Calculated properties

Crystal, Symmetry, Functional, Theoretical band-gap energy [eV], expt.
tetragonal Li₂CuAlP₂, "I-42d, No. 122", hybrid DFT (HSE06), 1.56, -
KAuS2, P4/mbm, hybrid DFT (HSE06), 1.98, -
Li6Zr4S11, C2/m, hybrid DFT (HSE06), 1.94, -
PbBiO2I, Cmmm, hybrid DFT (HSE06), 2.81, PbBiO2I (I4/mmm): band gap = 1.9 eV
hexagonal ScRh₂Be₃, "P6/mmm, No. 191", DFT (r2SCAN), 0.00, -
alpha-Hg₃S₂Cl₂, -, hybrid DFT (HSE06), 3.15, optical gap = 3.2 eV
hexagonal sodium hexafluorophosphate, "P6₃, No. 173", r2SCAN+rVV10, 8.47, -
ZnO2, Pa-3, hybrid DFT (HSE06), 4.47, "ZnO2 (Pa-3): band gap = 4.5 eV (nanostructure, optical measurement)"